Relaxed structures from a DFT study of Ru on Ga's site in GaSb (F-43m)

They can include metastable forms and reference structures, such as a clean host or a free molecule. Learned potentials proposed many of the starting structures, and made any amorphous part.

A periodic cell (Ga26RuSb27, charge -2, net moment 1 μB), relaxed in DD-RSH-CAM:
54
Lattice="9.157 0 -9.157 0 9.157 -9.157 9.157 9.157 0" pbc="T T T"
Ga 15.322 15.311 -18.253
Ga 12.199 12.162 -18.219
Sb 16.983 16.91 -16.977
Sb 13.739 13.765 -16.791
Sb 10.723 10.579 -16.72
Ga 9.239 12.172 -15.251
Ga 15.25 12.228 -15.251
Ga 18.258 15.308 -15.316
Ga 15.352 18.291 -15.346
Ga 12.232 15.273 -15.235
Sb 10.685 7.593 -13.735
Sb 7.642 10.681 -13.738
Sb 13.73 10.693 -13.735
Sb 10.682 13.765 -13.721
Sb 16.787 13.766 -13.738
Sb 13.733 16.868 -13.73
Ga 12.18 6.057 -12.174
Ga 9.167 9.139 -12.21
Ga 6.113 12.191 -12.188
Ga 12.219 12.228 -12.21
Ga 18.22 12.163 -12.2
Ga 15.235 15.274 -12.224
Ga 9.213 15.308 -12.148
Ga 12.113 18.29 -12.114
Sb 10.668 4.488 -10.669
Sb 7.637 7.611 -10.671
Sb 13.742 7.595 -10.685
Sb 16.755 10.546 -10.725
Sb 4.562 10.678 -10.661
Sb 10.685 10.69 -10.679
Sb 7.622 13.762 -10.687
Sb 13.727 13.765 -10.665
Sb 10.477 16.912 -10.487
Ga 9.156 6.041 -9.152
Ga 12.216 9.135 -9.163
Ga 9.155 12.233 -9.152
Ga 15.275 12.154 -9.242
Ga 12.141 15.313 -9.201
Ru 9.165 0.24 -9.14
Ga 6.096 9.137 -9.14
Sb 7.638 4.49 -7.637
Sb 4.571 7.595 -7.62
Sb 10.672 7.61 -7.633
Sb 7.627 10.689 -7.623
Sb 13.747 10.68 -7.643
Sb 10.691 13.755 -7.614
Ga 6.13 6.057 -6.126
Ga 3.093 9.141 -6.053
Ga 9.143 9.136 -6.09
Ga 12.201 12.189 -6.108
Sb 4.577 4.56 -4.57
Sb 7.621 7.594 -4.565
Sb 10.664 10.683 -4.562
Ga 6.055 9.146 -3.096

A periodic cell (Ga26RuSb27, charge -3), relaxed in DD-RSH-CAM:
54
Lattice="9.157 0 -9.157 0 9.157 -9.157 9.157 9.157 0" pbc="T T T"
Ga 12.203 12.188 -18.22
Ga 15.347 15.305 -18.245
Sb 17.024 16.903 -17.001
Sb 10.674 10.602 -16.797
Sb 13.749 13.775 -16.791
Ga 15.385 18.286 -15.381
Ga 12.212 9.196 -15.265
Ga 9.262 12.196 -15.279
Ga 18.256 15.294 -15.332
Ga 15.243 12.224 -15.248
Ga 12.251 15.287 -15.241
Sb 10.693 7.604 -13.77
Sb 7.657 10.7 -13.766
Sb 16.774 13.782 -13.751
Sb 13.742 10.673 -13.742
Sb 10.706 13.772 -13.742
Sb 13.742 16.905 -13.748
Ga 12.195 6.095 -12.185
Ga 9.178 9.148 -12.238
Ga 15.273 9.194 -12.217
Ga 6.116 12.194 -12.21
Ga 12.239 12.225 -12.239
Ga 18.221 12.202 -12.219
Ga 9.239 15.295 -12.155
Ga 15.233 15.296 -12.248
Ga 12.103 18.287 -12.112
Sb 10.682 4.515 -10.684
Sb 7.64 7.63 -10.688
Sb 13.781 7.607 -10.689
Sb 16.816 10.602 -10.696
Sb 4.558 10.695 -10.673
Sb 10.699 10.693 -10.698
Sb 7.628 13.76 -10.703
Sb 13.733 13.784 -10.701
Sb 10.47 16.904 -10.487
Ga 15.282 12.191 -9.276
Ru 9.165 0.209 -9.168
Ga 9.163 6.064 -9.165
Ga 6.088 9.147 -9.15
Ga 12.24 9.145 -9.177
Ga 9.166 12.235 -9.162
Ga 12.141 15.305 -9.232
Sb 13.775 10.696 -7.664
Sb 7.641 4.516 -7.649
Sb 4.551 7.607 -7.635
Sb 10.686 7.628 -7.642
Sb 7.629 10.693 -7.63
Sb 10.709 13.753 -7.621
Ga 6.137 6.095 -6.138
Ga 9.151 9.146 -6.09
Ga 12.223 12.188 -6.117
Sb 4.586 4.583 -4.584
Sb 7.637 7.604 -4.554
Sb 10.671 10.701 -4.566

A periodic cell (Ga26RuSb27, charge -3, net moment 2 μB), relaxed in DD-RSH-CAM:
54
Lattice="9.157 0 -9.157 0 9.157 -9.157 9.157 9.157 0" pbc="T T T"
Ga 12.207 12.178 -18.239
Ga 15.343 15.324 -18.224
Sb 16.941 16.962 -16.946
Sb 10.719 10.622 -16.76
Sb 13.748 13.761 -16.809
Ga 9.244 12.179 -15.274
Ga 15.248 12.229 -15.252
Ga 12.235 15.263 -15.255
Ga 18.228 15.325 -15.345
Ga 15.327 18.247 -15.325
Sb 10.685 7.602 -13.768
Sb 7.632 10.69 -13.765
Sb 16.802 13.766 -13.751
Sb 13.738 10.673 -13.747
Sb 10.683 13.76 -13.74
Sb 13.744 16.829 -13.745
Ga 12.197 6.093 -12.191
Ga 9.174 9.156 -12.24
Ga 6.131 12.208 -12.195
Ga 12.235 12.23 -12.236
Ga 18.233 12.174 -12.212
Ga 9.261 15.321 -12.151
Ga 15.251 15.269 -12.233
Ga 12.16 18.247 -12.166
Sb 10.681 4.52 -10.688
Sb 7.64 7.636 -10.688
Sb 13.773 7.606 -10.687
Sb 16.784 10.594 -10.712
Sb 4.559 10.689 -10.696
Sb 10.698 10.694 -10.696
Sb 7.641 13.788 -10.69
Sb 13.735 13.767 -10.679
Sb 10.536 16.961 -10.555
Ga 15.283 12.172 -9.259
Ga 12.136 15.328 -9.26
Ru 9.18 0.238 -9.154
Ga 9.165 6.071 -9.165
Ga 6.086 9.155 -9.156
Ga 12.245 9.154 -9.172
Ga 9.165 12.239 -9.164
Sb 7.641 4.52 -7.649
Sb 4.558 7.602 -7.644
Sb 10.688 7.635 -7.641
Sb 7.631 10.694 -7.633
Sb 13.772 10.692 -7.637
Sb 10.692 13.784 -7.637
Ga 6.136 6.093 -6.134
Ga 3.075 9.167 -6.095
Ga 9.156 9.155 -6.087
Ga 12.206 12.206 -6.131
Sb 4.587 4.577 -4.585
Sb 7.642 7.606 -4.558
Sb 10.696 10.693 -4.566
Ga 6.096 9.175 -3.078

A periodic cell (Ga26RuSb27, charge -1, net moment 2 μB), relaxed in DD-RSH-CAM:
54
Lattice="9.157 0 -9.157 0 9.157 -9.157 9.157 9.157 0" pbc="T T T"
Ga 12.183 12.202 -18.271
Sb 16.88 16.766 -16.866
Sb 10.622 10.637 -16.837
Sb 13.729 13.741 -16.788
Ga 6.167 9.15 -15.317
Ga 12.184 9.219 -15.284
Ga 9.199 12.208 -15.282
Ga 15.252 12.212 -15.255
Ga 12.219 15.271 -15.253
Sb 10.695 7.639 -13.754
Sb 7.646 10.692 -13.754
Sb 13.733 10.678 -13.737
Sb 10.687 13.741 -13.741
Sb 16.78 13.745 -13.732
Sb 13.732 16.834 -13.736
Ga 12.211 6.121 -12.202
Ga 9.161 9.151 -12.221
Ga 15.285 9.22 -12.188
Ga 6.1 12.191 -12.213
Ga 12.217 12.212 -12.217
Ga 18.277 12.217 -12.193
Ga 9.167 15.254 -12.205
Ga 15.25 15.275 -12.217
Ga 12.149 18.309 -12.149
Sb 10.691 4.573 -10.687
Sb 7.633 7.633 -10.68
Sb 13.762 7.641 -10.691
Sb 4.558 10.691 -10.668
Sb 10.687 10.681 -10.687
Sb 7.622 13.725 -10.692
Sb 13.737 13.745 -10.685
Sb 16.842 10.649 -10.641
Sb 10.594 16.768 -10.599
Ga 9.158 6.09 -9.155
Ga 6.092 9.151 -9.152
Ga 12.223 9.151 -9.16
Ga 9.158 12.208 -9.155
Ga 15.283 12.209 -9.194
Ga 12.2 15.261 -9.157
Ru 9.148 18.29 -9.164
Ga 6.115 15.259 -9.146
Sb 7.625 4.573 -7.623
Sb 4.558 7.64 -7.618
Sb 10.681 7.634 -7.632
Sb 7.626 10.682 -7.626
Sb 13.758 10.689 -7.644
Sb 10.695 13.721 -7.617
Ga 3.065 3.033 -6.095
Ga 6.109 6.12 -6.103
Ga 9.154 9.152 -6.09
Ga 9.155 15.255 -6.104
Sb 4.58 4.584 -4.575
Sb 7.622 7.639 -4.554
Sb 10.67 10.694 -4.559

A periodic cell (Ga26RuSb27, charge -3, net moment 2 μB), relaxed in HSE06:
54
Lattice="9.157 0 -9.157 0 9.157 -9.157 9.157 9.157 0" pbc="T T T"
Ga 12.209 12.176 -18.239
Ga 15.342 15.33 -18.231
Sb 16.936 16.973 -16.941
Sb 10.721 10.613 -16.759
Sb 13.754 13.763 -16.809
Ga 9.244 12.176 -15.273
Ga 15.249 12.228 -15.253
Ga 12.23 15.252 -15.259
Ga 18.231 15.329 -15.344
Ga 15.315 18.257 -15.315
Sb 10.683 7.609 -13.763
Sb 7.635 10.692 -13.762
Sb 16.803 13.763 -13.754
Sb 13.74 10.675 -13.746
Sb 10.681 13.761 -13.734
Sb 13.744 16.809 -13.745
Ga 12.196 6.092 -12.194
Ga 9.171 9.158 -12.235
Ga 6.13 12.21 -12.196
Ga 12.234 12.228 -12.236
Ga 18.235 12.169 -12.211
Ga 15.258 15.257 -12.228
Ga 12.171 18.257 -12.177
Ga 9.256 15.327 -12.15
Sb 10.681 4.519 -10.688
Sb 7.642 7.63 -10.688
Sb 13.764 7.612 -10.687
Sb 16.783 10.585 -10.711
Sb 4.563 10.691 -10.693
Sb 10.696 10.695 -10.696
Sb 7.64 13.787 -10.691
Sb 13.732 13.764 -10.681
Sb 10.543 16.972 -10.559
Ga 15.282 12.169 -9.255
Ga 12.139 15.331 -9.256
Ru 9.178 0.231 -9.155
Ga 9.165 6.067 -9.164
Ga 6.093 9.158 -9.159
Ga 12.238 9.157 -9.169
Ga 9.165 12.239 -9.165
Sb 7.642 4.519 -7.647
Sb 4.565 7.609 -7.646
Sb 10.688 7.628 -7.642
Sb 7.633 10.695 -7.634
Sb 13.765 10.694 -7.639
Sb 10.691 13.783 -7.638
Ga 6.134 6.092 -6.134
Ga 3.079 9.165 -6.092
Ga 9.16 9.157 -6.093
Ga 12.204 12.211 -6.13
Sb 4.588 4.577 -4.585
Sb 7.642 7.612 -4.567
Sb 10.693 10.695 -4.57
Ga 6.094 9.173 -3.08

A periodic cell (Ga26RuSb27, net moment 1 μB), relaxed in HSE06:
54
Lattice="9.157 0 -9.157 0 9.157 -9.157 9.157 9.157 0" pbc="T T T"
Sb 16.843 16.863 -16.852
Sb 10.677 10.561 -16.783
Sb 13.736 13.734 -16.794
Ga 9.157 6.137 -15.269
Ga 9.182 12.176 -15.273
Ga 12.206 15.25 -15.265
Sb 10.689 7.633 -13.724
Sb 7.637 10.695 -13.724
Sb 13.734 10.702 -13.733
Sb 10.678 13.736 -13.732
Sb 16.792 13.731 -13.734
Sb 13.735 16.781 -13.735
Ga 6.107 6.094 -12.202
Ga 12.198 6.088 -12.198
Ga 9.157 9.155 -12.202
Ga 12.205 12.212 -12.204
Sb 10.675 4.546 -10.671
Sb 7.634 7.624 -10.68
Sb 13.723 7.63 -10.689
Sb 16.793 10.542 -10.683
Sb 4.588 10.692 -10.675
Sb 10.677 10.69 -10.678
Sb 13.736 13.73 -10.673
Sb 7.63 13.755 -10.685
Sb 10.615 16.861 -10.632
Ru 9.155 0.027 -9.16
Ga 3.038 6.139 -9.15
Ga 9.158 6.088 -9.156
Ga 15.27 6.133 -9.157
Ga 6.112 9.155 -9.156
Ga 12.202 9.154 -9.157
Ga 9.156 12.226 -9.156
Ga 15.284 12.168 -9.162
Ga 3.035 12.172 -9.135
Sb 7.644 4.547 -7.636
Sb 4.588 7.635 -7.624
Sb 10.679 7.624 -7.633
Sb 7.634 10.691 -7.635
Sb 13.72 10.691 -7.633
Sb 10.681 13.753 -7.628
Ga 6.109 0.04 -6.106
Ga 3.05 3.075 -6.106
Ga 6.115 6.089 -6.116
Ga 3.084 9.155 -6.071
Ga 9.156 9.154 -6.11
Ga 6.106 12.21 -6.108
Sb 4.58 4.587 -4.577
Sb 7.624 7.63 -4.589
Sb 10.68 10.692 -4.593
Ga 6.069 9.148 -3.087
Ga 3.049 0.04 -3.048
Ga 6.109 3.07 -3.047
Ga 9.161 6.131 -3.047
Ga 9.148 12.171 -3.034
